Computed values

When Mo4SSe7 (Pm) (+1.5% biaxial strain in the (001) plane) is calculated with GFN1-xTB (tight binding) (remark: doubtful: it relaxed to a cell whose proportions differ from the given one's by over 8%), the V/N is 20.5 Å3/atom.
When Sr2TiSnO6 (P4/mmm) is calculated with BLYP+U, the V/N is 13.6 Å3/atom.
When Cr5Te8 (P-3m1) (+2% biaxial strain in the (0001) plane) is calculated with GGA-PBE, the V/N is 26.1 Å3/atom.
When TiZr2TaSe8 (C2/m) (-0.75% biaxial strain in the (100) plane) is calculated with GFN1-xTB (tight binding) (remark: doubtful: it relaxed to a cell whose proportions differ from the given one's by over 8%), the V/N is 21.1 Å3/atom.
We ran r²SCAN on SrPbZr2O6 (P4/mmm) and found that its V/N is 14.3 Å3/atom.
When titanium(II) oxide (TiO) (P-62m) is calculated with GFN1-xTB (tight binding), the V/N is 10.1 Å3/atom. Measurements on TiO (Fm-3m) find a volume of 9.11 Å³/atom (diffraction).
When Ba2ZrTiO6 (P4mm) (-2% biaxial strain in the (001) plane) is calculated with GGA-PBE, the V/N is 14.1 Å3/atom.
We ran PET-OMat-S (machine-learned potential) on La2FeScO6 (P4/mmm) and found that its V/N is 12.9 Å3/atom.
We ran MACE-MPA-0 (machine-learned potential) on silver aluminum ditelluride (AgAlTe2) (I-42d) and found that its V/N is 31.7 Å3/atom. Measurements on it find a volume of 29.31 Å³/atom (diffraction).
We ran rev-vdW-DF2 on SnZnO2 (C2/m) and found that its V/N is 15.4 Å3/atom.
When beta-quartz germanium(IV) oxide is calculated with GGA-PBE, the V/N is 16.9 Å3/atom. Experiment gives GeO2 (P42/mnm) a volume of 9.23 Å³/atom (diffraction).
We ran r²SCAN on Sn4GeSi7 (Cm) (-1% uniaxial strain along [010]) and found that its V/N is 24.7 Å3/atom.
We ran rev-vdW-DF2 on Ga2Se2Te (R3m) and found that its V/N is 23.7 Å3/atom. Experimentally, Ga2Se2Te (I41md) has a volume of 28.26 Å³/atom (diffraction).
We ran PET-OMAD-S+D3(BJ) (machine-learned potential) on Pb3LaTa3O12 (R3m) (-1% uniaxial strain along [0001]) and found that its V/N is 13.0 Å3/atom.
When IrCo (R-3m) (-0.8% uniaxial strain along [11-20]) is calculated with GGA-PBE (remark: not the ground state), the V/N is 12.9 Å3/atom.
When cesium hexachloroplatinate(IV) (Cs2PtCl6) (Fm-3m) is calculated with r²SCAN, the V/N is 30.7 Å3/atom. Experimentally, Cs2PtCl6 (Fm-3m) has a volume of 29.41 Å³/atom (diffraction).
We ran rev-vdW-DF2 on NbPtSe2Te2 (P2/m) and found that its V/N is 25.2 Å3/atom.
We ran rSCAN on Au2NiSn (Fm-3m) and found that its V/N is 16.8 Å3/atom.
We ran GGA-PBEsol on Na2CdSnSe4 (C2/m) (-2.25% biaxial strain in the (010) plane) and found that its V/N is 23.0 Å3/atom.
When In4Se3S (P3m1) is calculated with DFT-LDA, the V/N is 27.1 Å3/atom.
We ran GGA-PBE on GaInO3 (R3c) and found that its V/N is 11.5 Å3/atom. Experimentally, GaInO3 (P63/mmc) has a volume of 11.42 Å³/atom (diffraction).
When InAlPSb (P3m1) is calculated with DFT-LDA, the V/N is 26.6 Å3/atom.
We ran MACE-MPA-0 (machine-learned potential) on CaZn5O6 (P31m) and found that its V/N is 13.2 Å3/atom.
When GeZr2O6 (C2) is calculated with RPBE, the V/N is 21.3 Å3/atom.